formula & space group & case & observed & method & remark & result \\
\hline
Fe6PtAu & P4/mmm & - & - & DFT (PBEsol) & - & cell volume per atom 12.6 Å³/atom \\
KNaH4N2 & Pm, monoclinic & P = 4.5 GPa & - & DFT-LDA & doubtful: the cell isn't fully relaxed & calculated Eg 2.48 eV \\
TaNb2N3 & C2/m & at 5 GPa & - & revPBE & - & calculated Eg 0.00 eV \\
ZrSn3S4Se4 & P3m1, trigonal & biaxially strained by -1.2% in the (0001) plane & - & PET-MAD-S 1.6+D3(BJ) (machine-learned potential) & - & cell volume per atom 24.1 Å³/atom \\
Li3SrInTe4 & P-43m, cubic & - & - & GW (G0W0 from PBE) & - & calculated minimum direct band gap 2.059 eV \\
ThOs2B2 & Fddd, orthorhombic & (010)-plane biaxial strain: +1.5%, cell clamped out of plane & - & DFT (PBEsol) & without LO-TO splitting & top zone-centre optical mode 774 cm⁻¹ \\
tetragonal SiS2 & I-42d, tetragonal & - & volume 21.34 Å³/atom (diffraction) & r2SCAN meta-GGA & - & cell volume per atom 22.4 Å³/atom \\
Cs2TaNbS6 & Fm-3m, cubic & - & - & DFT (PBE) & without LO-TO splitting & top zone-centre optical mode 431 cm⁻¹ \\
GaInN2 & P3m1, trigonal & - & - & PET-OMAD-S (machine-learned potential) & - & cell volume per atom 13.4 Å³/atom \\
SrZnSn2O6 & P4/mmm, tetragonal & - & - & DFT-LDA & doubtful: it includes the strain energy of another functional's geometry & enthalpy of formation -1.86 eV per atom \\
SnSi3 & P-4m2, tetragonal & - & - & PBE0@PBE & - & calculated Eg 1.26 eV \\
In4Te2SeS & Cm, monoclinic & - & - & DFT-LDA & doubtful: it includes the strain energy of another functional's geometry & enthalpy of formation -0.39 eV per atom \\
TiSiC2 & P3m1, trigonal & biaxially strained by +3% in the (0001) plane & - & DFT (PBEsol) & - & static dielectric constant κ 19.8 \\
CoPd & P-6m2, hexagonal & - & CoPd (Fm-3m): saturation moment per atom 1.16 μB (extrapolated to 0 K and infinite field, magnetic induction) & r2SCAN meta-GGA & - & net spin moment 1.16 μB/atom \\
HfWN2 & P-3m1, trigonal & - & - & SevenNet-l3i5 (machine-learned potential) & - & bulk modulus B 324 GPa \\
Zn3InAlO6 & R3m, rhombohedral & biaxially strained by -3% in the (0001) plane & - & PET-OMAD-S (machine-learned potential) & - & elastic strain energy 18.16 meV/atom; mean in-plane stress (negative in compression) -8.807 GPa \\
GaAlPBi & P1, triclinic & - & - & PBE+D3 & doubtful: it includes the strain energy of another functional's geometry & enthalpy of formation -0.12 eV per atom \\
GaAl3B2N6 & P3m1, trigonal & - & - & GW (G0W0 from PBE) & - & calculated Eg 4.92 eV \\
GeScSbSe2Te2 & I-4m2, tetragonal & [001] axis strained uniaxially by -2.4% & - & r2SCAN meta-GGA & - & average Poisson strain 0.207 % \\
HgZnTe2 & P-4m2, tetragonal & [110] axis strained uniaxially by -1.5% & - & PBE+D4 & - & calculated Eg 0.19 eV \\
B11 TiCu & - & - & - & WC & - & density of states within about 0.2 eV of the Fermi energy 0.591 states/eV per atom; average band velocity magnitude at EF 3.819 10⁵ m/s \\
hexagonal WN & P-6m2, hexagonal & - & - & r2SCAN meta-GGA & - & density of states within about 0.2 eV of the Fermi energy 0.491 states/eV per atom; average band velocity magnitude at EF 7.317 10⁵ m/s \\
AgAuCuIn & P3m1, trigonal & - & - & PET-MAD-S 1.6 (machine-learned potential) & - & lowest q = 0 optical phonon frequency ν_opt (minus sign if imaginary) 49.97 cm⁻¹ \\
CoAgNi & P3m1, trigonal & [0001] axis strained uniaxially by -0.75% & - & vdW-DF & doubtful & cell volume per atom 14.1 Å³/atom \\
HfSnSi2O8 & I-4m2, tetragonal & - & - & SevenNet-0 (machine-learned potential) & - & arithmetic mean of the Voigt and Reuss shear moduli 91.30 GPa; Young's modulus E in the Hill approximation 238.1 GPa; elastic modulus C11 359.3 GPa; elastic modulus C12 64.87 GPa; elastic modulus C13 142.2 GPa; elastic modulus C33 438.0 GPa \\
Pb2SSe & Imma, orthorhombic & - & - & PET-MAD-S 1.6 (machine-learned potential) & - & bulk modulus B 52 GPa \\
fluorite-type PtSn2 & - & - & - & RPBE & - & lowest q = 0 optical phonon frequency ν_opt (minus sign if imaginary) 117.2 cm⁻¹ \\
delta-TiN & - & biaxially strained by +1.5% in the (001) plane & unstrained TiN (Fm-3m): volume 9.49 Å³/atom (diffraction) & DFT (PBE) & - & cell volume per atom 9.8 Å³/atom \\
Mo2SeTe3 & P21/m & +3.38% shear strain between [001] and [010] & - & r2SCAN+D3(BJ) & - & mean NN distance 2.665 angstrom; minimum first-shell coordination distance d_min of Mo 2.509 angstrom; longest Mo–X distance (X = first-shell neighbor) 2.871 angstrom \\
ScTlSe2 & R-3m, rhombohedral & [0001] axis strained uniaxially by -3.6% & - & DFT (PBE) & without LO-TO splitting & top zone-centre optical mode 251 cm⁻¹ \\
Cu2Al2Se3Te & C2, monoclinic & [100] axis strained uniaxially by -0.8% & - & DFT (PBEsol) & - & effective mass of electrons 0.12 mₑ \\
GaB5N4P2 & Cm, monoclinic & - & - & rev-vdW-DF2 & - & average distance from the Ga site to its 3 nearest neighbors 1.833 angstrom \\